rock-salt MgO; revTPSS; computed bandgap energy: 4.7 eV; vs experimental value: band gap 7.7 eV (approximate)
CaGeO3 perovskite in Pnma; LAK; computed bandgap energy: 3.0 eV
monazite SmPO4; HSE (remark: 4f levels left out); computed bandgap energy: 7.6 eV
cubic CsSnCl3, geometry from r2SCAN plus rVV10 nonlocal correlation; LC-ωPBE; computed bandgap energy: 5.2 eV; vs experimental value: band gap 2.83 eV (cubic perovskite, powder, 300 K, UV-visible diffuse reflectance)
Ga4SnS7 in Pc, geometry: r2SCAN; evGW0; computed bandgap energy: 3.9 eV; vs experimental value: band gap 3.1 eV
hexagonal GaS, geometry from r2SCAN plus rVV10 nonlocal correlation; PBE0; computed bandgap energy: 3.0 eV; vs experimental value: band gap 2.59 eV (hexagonal, indirect)
2H-WSe2 in P63/mmc; optB86b-vdW; computed bandgap energy: 1.0 eV; vs experimental value: band gap 1.2 eV (layer-type)
PtSe2 in P-3m1; r2SCAN+rVV10, corrected for spin-orbit coupling; computed bandgap energy: 0.0 eV; vs experimental value: PtSe2 (1T, P-3m1): band gap 0.62 eV (film, bilayer, scanning tunneling spectroscopy)
Pb4V2O4(Se2O5)(SeO3)4 in Fdd2, on the r2SCAN structure; B3LYP; computed bandgap energy: 3.9 eV
Na2MnGe2Se6 in I4/mcm, geometry from r2SCAN plus rVV10 nonlocal correlation; B3LYP; computed bandgap energy: 2.6 eV; vs experimental value: optical gap 1.93 eV (an indirect gap, at an unstated temperature, by UV-vis-NIR spectroscopy)
LuCd4O(BO3)3 in Cm, geometry: r2SCAN; PBE0; computed bandgap energy: 4.5 eV
PbVO3Cl in Pnma; PBE0; computed bandgap energy: 4.2 eV; vs experimental value: band gap 2.25 eV (powder, diffuse reflectance)
alpha-Zn3P2 in P42/nmc; revTPSS; computed bandgap energy: 0.3 eV; vs experimental value: band gap 1.5 eV
Fe2BP3O12 in P63/m, on the r2SCAN+U structure; r2SCAN0; computed bandgap energy: 5.5 eV
Pb2MnO4 in P-421c, geometry optimized at the r²SCAN+U level; r2SCANh; computed bandgap energy: 2.4 eV
Li2ZnSnSe4 in Pc, geometry: r2SCAN; PBE0; computed bandgap energy: 3.2 eV; vs experimental value: band gap 2.0 eV (powder, diffuse reflectance)
C in Fd-3m; r2SCAN+rVV10; computed bandgap energy: 4.3 eV; vs experimental value: band gap 5.47 eV (diamond, 300 K)
marcasite-type RuP2 in Pnnm, geometry: r2SCAN; DD-RSH-CAM with spin-orbit coupling; computed bandgap energy: 0.8 eV; vs experimental value: optical gap 0.8 eV (298 K)
lanthanum orthoferrite (LaFeO3); B3LYP; computed bandgap energy: 3.6 eV
Pb2VO2(SeO3)2Cl in P21; vdW-DF-cx; computed bandgap energy: 1.4 eV; vs experimental value: Pb2VO2(SeO3)2Cl (monoclinic): band gap 2.41 eV
Cs3As in P63cm, geometry from r2SCAN plus rVV10 nonlocal correlation; G0W0 from PBE; computed bandgap energy: 0.7 eV
K3B6O10Cl in R3m, geometry: r2SCAN; DD-RSH-CAM; computed bandgap energy: 9.3 eV
RbFeMo2O8 in P-3m1; PBE0; computed bandgap energy: 4.7 eV
double perovskite Cs2TlAgBr6; HSEsol; computed bandgap energy: 0.0 eV; vs experimental value: band gap 0.95 eV (double perovskite, direct, parity-forbidden transition)